{"compound": "Ag3Al", "space_group": "C2/c", "system": "(001) surface, 9.4 Å film", "method": "PBEsol", "surface energy per unit area [J/m2]": 0.99}
{"compound": "YPdGe2", "space_group": "Cmcm, no. 63", "system": "(0 0 1) face, film 8.5 angstroms in thickness", "method": "r2SCAN", "near-Fermi-level density of states (DOS, window half-width ≈ 0.2 eV) [states/eV per atom]": 0.445}
{"compound": "rhombohedral arsenic telluride", "system": "P(Te) (6-fold site), 1 out of 21", "method": "LDA", "computed energy gap between occupied and unoccupied states [eV]": 0.000}
{"compound": "Sr4RhAg", "system": "(010) slab, film thickness ~14 Å, plane indexed on the ordered lattice, La replacing the outermost Sr atoms", "method": "vdW-DF-C09", "work function [eV]": 2.00}
{"compound": "InAl2PSb2", "space_group": "P3m1", "method": "HSE06", "V/N [Å³/atom]": 28.0}
{"compound": "Ta2Nb2CN3", "space_group": "Cm, no. 8", "method": "PET-OMat-S (machine-learned potential)", "formation enthalpy [eV per atom]": -0.96}
{"compound": "Ag2ZnSnSTe3", "space_group": "Cm, no. 8", "system": "I(Te) (site 2 of 2), 1 out of 12", "method": "PBEsol", "substitution energy [eV]": -0.20}
{"compound": "HfTiCu3", "space_group": "P4/nmm, no. 129", "system": "(1 0 0) face, film 7.9 angstroms in thickness", "method": "r2SCAN", "surface energy per unit area [J/m2]": 2.23}
{"compound": "FrCoBr3", "space_group": "P63/mmc", "system": "neutral Br vacancy, 30-atom cell", "method": "r2SCAN", "total spin moment ms of the cell [μ_B]": 17, "maximum spin magnetic moment on a single atom [μ_B]": 2.509}
{"compound": "CaSnN2", "space_group": "R-3m, no. 166", "method": "r2SCAN", "single-crystal elastic constant C44 [GPa]": 94.65, "Poisson's ratio νH in the Hill approximation": 0.232, "aggregate compressional wave velocity VP [km/s]": 7.073, "vt (polycrystal) [km/s]": 4.181, "θD from elastic constants [K]": 584.4}
{"compound": "HfZrCSi", "space_group": "P4/mmm, no. 123", "method": "optB86b-vdW", "near-Fermi-level density of states (DOS, window half-width ≈ 0.2 eV) [states/eV per atom]": 0.186, "mean carrier speed at the Fermi energy [10⁵ m/s]": 4.237}
{"compound": "Cu2CdGeSTe3", "space_group": "Cm, no. 8", "system": "I(Te) (site 1 of 2), 1 out of 12", "method": "HSE06", "computed energy gap between occupied and unoccupied states [eV]": 0.000}
{"compound": "WMo3STe7", "space_group": "P1, no. 1", "system": "Sb(Te) (site 7 of 7), 1 out of 28", "method": "HSE06", "computed largest gap near EF [eV]": 0.915, "computed energy gap between occupied and unoccupied states [eV]": 0.000}
{"compound": "Ba3NiN2O", "space_group": "P4/mmm, no. 123", "method": "PBEsol", "remark": "doubtful: the moment doesn't fit the electron count, so bands are partly filled on this k-mesh", "computed energy gap between occupied and unoccupied states [eV]": 0.000}
{"compound": "tin arsenide", "system": "(100) slab, thickness: approx. 8 Å", "method": "LDA", "near-Fermi-level density of states (DOS, window half-width ≈ 0.2 eV) [states/eV per atom]": 0.595}
{"compound": "Y3RuAu2", "space_group": "P4/mmm", "system": "neutral Au-on-Y antisite (8-fold site), 24-atom cell, from the pure elements", "method": "PBEsol", "remark": "doubtful", "formation enthalpy [eV]": 1.19}
{"compound": "BiInSb2Te6", "space_group": "Pm, no. 6", "system": "isolated sheet, 2 monolayers", "method": "HSE06+D3(BJ)", "remark": "doubtful", "conduction band minimum below the vacuum level [eV]": 4.76}
{"compound": "SnSi7Ge8", "space_group": "P-42m", "system": "neutral Si vacancy (site 2 of 4), 32-atom cell, from the pure elements", "method": "PBEsol", "formation enthalpy [eV]": 2.55}
{"compound": "Sc2MnS4", "space_group": "C2/m, no. 12", "expt.": "Sc2MnS4 (cubic spinel, Fd-3m): ordered moment 5.27 μB (single crystal, for Mn, 1.38 K, single-crystal neutron diffraction refinement)", "method": "r2SCAN", "maximum spin magnetic moment on a single atom [μ_B]": 4.417}
{"compound": "Ta8Ir", "space_group": "I4/mmm, no. 139", "method": "r2SCAN+SOC", "near-Fermi-level density of states (DOS, window half-width ≈ 0.4 eV) [states/eV per atom]": 0.908}
{"compound": "SnGeSi2O8", "space_group": "P-4, no. 81", "system": "Ge(Si)^0, supercell of 24 atoms", "method": "HSE06", "computed largest gap near EF [eV]": 5.522, "computed energy gap between occupied and unoccupied states [eV]": 5.522}
{"compound": "CsInVCl6", "space_group": "P312, no. 149", "method": "r2SCAN+rVV10", "remark": "not the ground state", "V/N [Å³/atom]": 31.4}
{"compound": "CuFeCoGe2", "space_group": "P2/c, no. 13", "system": "Ni(Cu), 1 out of 6", "method": "r2SCAN", "lattice parameter along the a axis [Å]": 3.860, "cell length b [Å]": 6.604, "cell length c [Å]": 4.903, "mean distance between the dopant and its 12 nearest neighbours [Å]": 2.559, "lattice volume change on a per-atom basis [%]": -0.357}
{"compound": "magnesium titanate", "space_group": "P-1, no. 2", "system": "(0 0 1) face, film 10.1 angstroms in thickness", "expt.": "bulk MgTiO3 (R-3): band gap 3.7 eV (298 K)", "method": "sX-LDA", "computed energy gap [eV]": 5.18}